Computed values

CaGeP2S6 [P2_1] by r2SCAN+rVV10 => rigidity modulus 17.4 GPa, elastic modulus 43.6 GPa
Sb2SnTe4 [R-3m] by HSE06 => computed min. direct gap 0.46 eV
C2Nb3S [R3m] by r²SCAN => net magnetic moment μ 0.00 μB/atom
O6ScY3 [Ia-3] by r²SCAN => density ρ 4.79 g/cc, ΔE vs. competing phases 29 meV/atom, cohesive energy Ec 7.19 eV atom⁻¹
CrSi2 [I4/mmm] by r²SCAN => V/N 11.6 Å3/atom [lab value: CrSi2 (P6422): volume = 12.02 Å³/atom (diffraction)]
LiP4Ti3 [C2/m] by r²SCAN => net magnetic moment μ 0.00 μB/atom
InZrS2 [P-6m2] by r²SCAN (remark: the magnetic order is undecided) => maximum atomic magnetic moment μ_max 0.26 Bohr magnetons, volume magnetization μ0M 0.07 T, magnitude of the spin polarization at the Fermi level 49 %, magnetic energy difference ΔE = E_other − EFM (lowest-energy other order) 3.6 meV per magnetic atom
NbRbS3 [Cmc2_1], gap: HSE06, wavelength: 780, thickness: 500 by r2SCAN+rVV10 with independent particles and HSE06's gap => ion-clamped dielectric constant within the independent-particle approximation (IPA) 7.32
AlSi3Y2 [Imm2] by anisotropic Eliashberg theory in r2SCAN => superconducting transition temperature from anisotropic Eliashberg theory with the r2SCAN functional 1.7 K
MoO2(OH) [P1] by r2SCAN+rVV10 => enthalpy of formation -1.73 eV atom⁻¹
CGe3Mo5 [P6_3/mcm] by PBEsol => fully quasi-harmonic average linear thermal expansivity at room temperature using the PBEsol functional 7.2 10⁻⁶/K, magnitude ratio of negative to positive mode contributions to the CTE at room temperature (PBEsol) 0.0 %
GeS4Zn2 [I-4] by an independent-particle absorption spectrum (r2SCAN, shifted to HSE06's gap) => birefringence Δn at 589 nm 0.031, index of refraction at 589 nm 2.49, computed blueshift of the optical absorption onset from the electronic band gap 0.05 eV
S2SeSn3 [Ama2] by r²SCAN => density ρ 5.17 g/cc, ΔE vs. competing phases 21 meV/atom, cohesive energy Ec 3.49 eV atom⁻¹
CoGe2H6Mg6 [I4/mmm] by r²SCAN => V/N 12.8 Å3/atom
K3RhSn [P4/nmm] by PBEsol => density ρ 2.55 g/cc, N(EF) 0.46 per eV per atom
BiSb2Te [R-3m] by r²SCAN => enthalpy of formation 0.07 eV atom⁻¹
Bi3Sr [Pm-3m] by r²SCAN => solar absorption efficiency of a flat surface 23 %, plasmonic FOM (−Re ε/Im ε) at 633 nm 1.30, optical reflectivity at a wavelength of 633 nm 78 %, light transmittance τv for a 10-nm-thick layer 24 %
BeSSi [Pnma] by r²SCAN => ε(0) 9.3
BeGeLi6Si [P-6m2] by r²SCAN => enthalpy of formation -0.25 eV atom⁻¹
C11b NbSi2 [I4/mmm] by r2SCAN+rVV10 => width of the hyperbolic energy window 0.00 eV, CIELAB chroma C*ab 2, L* 75, red–green coordinate a* 1, b* value 1, smallest eigenvalue of the plasma frequency tensor 4.80 eV
BrK3S [Pm-3m] by r2SCAN+rVV10 => enthalpy of formation -1.37 eV atom⁻¹
BaAl2S4 [I422] by HSE06 => computed band-gap energy 4.93 eV [lab value: BaAl2S4 (cubic, Pa-3): band gap = 4.1 eV]
CuRbS4Y2 [Cmcm] by r²SCAN => enthalpy of formation -1.92 eV atom⁻¹
BiHo2O3Tb [C2/m], temperature: 300 by r²SCAN => κL,c(300 K) from DFT (r2SCAN) + phonon BTE 1.58 W m-1 K-1